DFT results

| Compound | Space group | Case | Theory | Remark | Result | experimental value |
|---|---|---|---|---|---|---|
| MnCo2Si | P4/mmm | Al substituting for Si, 1 in 8 | r2SCAN+rVV10 | - | mean density of states in a window of roughly ±0.4 eV centred on E_F 0.324 states/eV per atom; electron spin polarization in an energy window around E_F 86.47 %; total magnetic moment per cell 39 μ_B; maximum local spin moment 3.144 μ_B | - |
| In1 S1 Sb1 Te2 | Pm, No. 6 | 2D form, number of layers: 2 | r2SCAN+D3(BJ) | doubtful | IP 5.60 eV | - |
| Cu2 Mn1 Zn6(0 1 0) surface | C2/m, No. 12 | film thickness 5.7 Å | HSE12 | not the ground state | calculated electronic band gap 0.00 eV | - |
| In1 N1 Sr1(1 0 0) surface | P4/nmm, No. 129 | film thickness 7.7 Å | HSE06 | doubtful: this k-mesh is coarse for a metal | IP 3.19 eV | - |
| Ge2 Li4 N6 Sr3 | C2/m, No. 12 | phosphorus-on-nitrogen substitution (P_N) (5-fold site), 1 of 18 replaced | PBEsol+D3(BJ) | doubtful: it includes the strain energy of another functional's geometry | ΔE_sub 0.74 eV | - |
| Fe1 Ni3 Pd4 | C2/m, No. 12 | neutral iron-on-palladium antisite defect (Fe_Pd) (next to 3 Fe, 5 Ni and 4 Pd), 32-atom supercell | r²SCAN | - | mean density of states in a window of roughly ±0.4 eV centred on E_F 0.894 states/eV per atom; electron spin polarization in an energy window around E_F -65.62 %; total magnetic moment per cell 30.1 μ_B; maximum local spin moment 3.348 μ_B | - |
| antimony oxysulfide(1 1 0) surface | Cmc2_1, No. 36 | film thickness 3.7 Å | HSE06 | - | IP 6.15 eV | - |
| Ag2InBS4 | I-4 | (100) surface, 13.9 Å film | MS0 | - | electron affinity 3.65 eV | - |
| N5 O2 Zr5 | C2/m, No. 12 | neutral zirconium vacancy (V_Zr) (next to 5 N and 2 O), 36-site supercell, all Δμ = 0 relative to the elemental phases | MACE-MPA-0 (machine-learned potential) | - | defect formation energy 6.03 eV | - |
| Mg3 Mn1 O4 | Cmmm, No. 65 | neutral magnesium vacancy (V_Mg) (site 2 of 2), 32-atom supercell | PBEsol+DMFT | - | largest local d moment surviving at long times in the paramagnet 4.830 μ_B; max. instantaneous d moment 4.846 μ_B | - |
| SrCaPd2Ga4Si2 | C2 | - | PBEsol | - | polycrystalline P-wave velocity 4.718 km/s; polycrystalline transverse sound velocity 2.484 km/s; Debye temperature from elastic constants 313.3 K | - |
| Al3 Ga1 Mn2 Ni10 | Amm2, No. 38 | - | r²SCAN | - | mean density of states in a window of roughly ±0.4 eV centred on E_F 0.667 states/eV per atom; electron spin polarization in an energy window around E_F -23.69 %; maximum local spin moment 3.723 μ_B | - |
| Bi1 Cs1 Ga1 H1(11-20) surface | P3m1, No. 156 | film thickness 9.1 Å | PBEsol | - | vertical distance between the film's topmost and bottommost nuclei 9.000 Å; shortest interatomic distance 1.611 Å | - |
| GaSn2As | I-42d | - | r²SCAN | - | volume 29.1 Å³/atom | - |
| Ge1 Sc1 Tb1 | I4/mmm, No. 139 | - | PBEsol | - | lattice parameter along the a axis 4.186 Å; unit-cell edge length c 15.43 Å; ρ 6.794 g/cm^3; mean nearest-neighbour distance 2.917 Å; shortest interatomic distance 2.873 Å | a = 4.24, c = 15.41 Å (powder X-ray diffraction) |
| Cr1 Ge1 O4 | I4_1md, No. 109 | - | PBEsol | - | mean density of states in a window of roughly ±0.4 eV centred on E_F 0.212 states/eV per atom; electron spin polarization in an energy window around E_F 99.66 %; Voigt–Reuss–Hill shear modulus 129.4 GPa; E_VRH 330.7 GPa; C11 500.6 GPa; C12 33.21 GPa | - |
| MnPd2Au3Ni6 | Pmm2 | - | r²SCAN | - | net spin moment 0.69 Bohr magnetons per atom | - |
| tritin tetroxide(1 0 0) surface | Pbam, No. 55 | film thickness 18.2 Å | HSE06 | - | IP 5.59 eV | - |
| As2 Ga5 P3(0 1 0) surface | Cm, No. 8 | film thickness 3.9 Å | r2SCAN+D3(BJ)-ATM | - | IP 5.68 eV | - |
| Pt1 S2 Sn1 Te2 | Imm2, No. 44 | - | r²SCAN | - | volume 26.7 Å³/atom | - |
| TiCoP | Pnma | (001) surface, 10.2 Å film | PBEsol | - | surface energy γ 3.00 J/m² | - |
| Cs2 Mo1 O2 S2(0 0 1) surface | C2/c, No. 15 | film thickness 4.4 Å | r²SCAN | - | surface energy γ 0.14 J/m² | - |
| In1 Si1 Te3 | - | aluminum-on-silicon substitution (Al_Si) in a sheet, 1 of 6 replaced | HSE06 | - | E_vac − E_F 5.63 eV | - |
| GeBi4Te7 | P-3m1 | Cl substituting for Te (site 2 of 4), 1 in 21 | r2SCAN+rVV10 | - | lattice parameter along the a axis 4.394 Å; unit-cell edge length c 23.87 Å; average distance from the dopant site to its 3 nearest neighbors 3.000 Å; relative change in volume per atom -0.106 % | - |
| In1 Pd2 Ti2 | - | thin film exposing the (100) face, thickness ≈ 11 Å, indices referred to the ordered cell, Pt substituted for the outermost Pd | PBEsol | - | mean nearest-neighbour distance 2.650 Å; thickness d from the bottommost to the topmost atom 9.357 Å; nearest-neighbour distance from a substitution site to the rest of the slab 2.618 Å | - |
| Au2 K1 Rb1(1 1 0) surface | Amm2, No. 38 | film thickness 10.0 Å | LDA | - | electron affinity 2.99 eV | - |
| monoclinic sodium antimony disulfide(0 0 1) surface | C2/c, No. 15 | film thickness 8.5 Å | HSE06 | - | surface energy γ 0.19 J/m² | - |
| Bi1 N9 | P-1, No. 2 | neutral nitrogen vacancy (V_N) (site 9 of 9), 40-atom supercell | rVV10 | - | total magnetic moment per cell 1 μ_B; maximum local spin moment 0.136 μ_B | - |
| KAsF6 | C2/m | - | PBEsol | - | volume 15.7 Å³/atom | KAsF6 (R-3): volume = 14.17 Å³/atom (291 K, diffraction) |
| ZrBi | P4/nmm | (001) surface, 6.3 Å film | PBEsol | - | mean density of states in a window of roughly ±0.2 eV centred on E_F 0.746 states/eV per atom | - |
| C2 Hf4 Sb1 Te1 | P-6m2, No. 187 | boron-on-carbon substitution (B_C), 1 of 8 replaced | rVV10 | - | mean density of states in a window of roughly ±0.4 eV centred on E_F 0.365 states/eV per atom | - |
| Sr5Bi2O2 | P4/mmm | - | LDA | - | C33 98.20 GPa; C44 27.89 GPa; ν_VRH 0.283; polycrystalline P-wave velocity 3.899 km/s; polycrystalline transverse sound velocity 2.146 km/s; Debye temperature from elastic constants 237.3 K | - |